Simulation summary

## Sr4Ni3C5 (space group C2/m)
DFT-r2SCAN results
calculated bandgap energy: 0.00 eV

## MgTa2O6 (space group Pbcn)
DFT-HSE06 results
calculated bandgap energy: 5.79 eV
lab value: MgTa2O6 (P42/mnm): band gap = 4.28 eV (absorption edge in optical transmission)

## orthorhombic Sn2MgO5 (space group Cmcm)
DFT-HSE06 results
calculated bandgap energy: 3.60 eV

## monoclinic CsYN4H8 (space group C2/c)
DFT-HSE06 results
calculated bandgap energy: 3.94 eV

## tetragonal Ni2ScSi3 (space group I4/mmm)
DFT-r2SCAN results
calculated bandgap energy: 0.00 eV

## tetragonal SnGa2Ca5 (space group I4/mcm)
DFT-r2SCAN results
calculated bandgap energy: 0.00 eV

## Na6CeO5 (space group I4mm)
DFT-r2SCAN results
calculated bandgap energy: 2.67 eV

## monoclinic C3H8N4O2S (space group P21/c)
DFT-HSE06 results
calculated bandgap energy: 4.36 eV

## monoclinic CsHSO4
DFT-HSE06 results
calculated bandgap energy: 7.38 eV

## monoclinic SnLa4SiTe2 (space group P2/m)
DFT-HSE06 results
calculated bandgap energy: 0.00 eV

## RbNaAgH3 (space group P21/m)
DFT-HSE06 results
calculated bandgap energy: 3.42 eV

## SrMgAu5 (space group I-4m2)
DFT-r2SCAN results
calculated bandgap energy: 0.00 eV